First-principles data

With PBEsol, we obtain for Ta5Pt3 in Cmmm a formation energy per atom of -0.47 eV atom⁻¹.
With HSE06, we obtain for MgScRhPt in F-43m, cubic (remark: doubtful: it includes the strain energy of another functional's geometry) a formation energy per atom of -1.13 eV atom⁻¹.
Calculations on YAl2In3Te6 in C2/m, monoclinic with r2SCAN yield a formation energy per atom of -0.58 eV atom⁻¹.
Calculations on Cu6BiSbSe8 in Amm2, orthorhombic with OFR2 (remark: doubtful: it includes the strain energy of another functional's geometry) yield a formation energy per atom of -0.16 eV atom⁻¹.
Calculations on a 2D slab of ZrSnSe4 in Imm2, orthorhombic (1-layer-thick film) with vdW-DF2 yield a formation energy per atom of -0.76 eV atom⁻¹.
With r²SCAN+SOC, we obtain for ordered HfTaTe0.5Se0.5 in Imma, orthorhombic (remark: doubtful: it includes the strain energy of another functional's geometry) a formation energy per atom of -0.68 eV atom⁻¹.
Calculations on SrIn2I4 in C2/m, monoclinic with mBEEF (remark: doubtful: it includes the strain energy of another functional's geometry) yield a formation energy per atom of -1.18 eV atom⁻¹.
With r2SCAN, we obtain for Pd2In3 in P-3m1, trigonal a formation energy per atom of -0.55 eV atom⁻¹. In the lab, it shows a formation enthalpy of -285 kJ/mol (300 K, high-temperature direct drop calorimetry).
With HSE06, we obtain for Hf2ZrNi3PdAs4 in Cm, monoclinic a formation energy per atom of -0.85 eV atom⁻¹.
Calculations on Ca2RuRhO6 in C2/m, monoclinic with BEEF-vdW (remark: doubtful: it includes the strain energy of another functional's geometry) yield a formation energy per atom of -1.79 eV atom⁻¹.
Calculations on Pb2Ti4O9F2 in C2/m, monoclinic with r2SCAN yield a formation energy per atom of -3.01 eV atom⁻¹.
With mBEEF, we obtain for LiOsF6 in R-3 (remark: doubtful: it includes the strain energy of another functional's geometry) a formation energy per atom of -2.23 eV atom⁻¹.
With HSE06, we obtain for CaPb2SnTe3S in Pm a formation energy per atom of -0.76 eV atom⁻¹.
Calculations on Cs2GeI4 in I4/mmm with r2SCAN yield a formation energy per atom of -1.31 eV atom⁻¹.
Calculations on Pd7PtSn in Fmm2 with r2SCAN yield a formation energy per atom of -0.24 eV atom⁻¹.
With HSE06, we obtain for AgZn4 in C2/m, monoclinic (remark: doubtful: it includes the strain energy of another functional's geometry) a formation energy per atom of 0.01 eV atom⁻¹.
With rVV10, we obtain for a sheet of InGa5Te3Se3 in Cm (1 layer) a formation energy per atom of -0.33 eV atom⁻¹.
With vdW-DF-C09, we obtain for ordered Sb2SSe0.5Te1.5 in Cm, monoclinic (remark: doubtful: it includes the strain energy of another functional's geometry) a formation energy per atom of -0.21 eV atom⁻¹.
Calculations on ZrTe2 in C2/m, monoclinic with LDA yield a formation energy per atom of -0.91 eV atom⁻¹. Experiment gives ZrTe2 (P-3m1) a formation enthalpy of -294.1 kJ/mol, or -1.016 eV/atom (powder, 298.15 K, fluorine combustion calorimetry).
With PET-MAD-S 1.6+D3(BJ) (machine-learned potential), we obtain for Ga6P5As in P31m, trigonal a formation energy per atom of -0.49 eV atom⁻¹.
Calculations on RbKMg2BiSb in Imm2, orthorhombic with PBEsol+D3(BJ) (remark: doubtful: it includes the strain energy of another functional's geometry) yield a formation energy per atom of -0.54 eV atom⁻¹.
Calculations on Zr2Sn in P6_3/mmc, hexagonal with HSE06 (remark: doubtful: it includes the strain energy of another functional's geometry) yield a formation energy per atom of -0.56 eV atom⁻¹.
Calculations on BaSrGe3 in Cmcm, orthorhombic with r2SCAN yield a formation energy per atom of -0.62 eV atom⁻¹.
With MACE-MPA-0 (machine-learned potential), we obtain for SrTcO3 in C2/m, monoclinic a formation energy per atom of -2.23 eV atom⁻¹.